Computed values

MACE-MPA-0 (machine-learned potential) gives Ca3Ag3PAs2 [P-6] (+2.4% isotropic strain within the (0001) plane) an atomic volume of 22.1 Å³/atom. DFT-PBE predicts that wurtzite ZnSe (+1% isotropic strain within the (0001) plane) has an atomic volume of 23.8 Å³/atom. When unstrained ZnSe (P63mc) is measured, the volume is 22.39 Å³/atom (diffraction). DFT-r2SCAN gives PbSnSeTe [P4/mmm] (uniaxially strained by -1.5% along [100]) an atomic volume of 30.9 Å³/atom. DFT-r2SCAN predicts that TaC [P3m1] (4 GPa) has an atomic volume of 13.7 Å³/atom. Experimentally, TaC (Fm-3m) at ambient pressure has a volume of 11.04 Å³/atom (diffraction).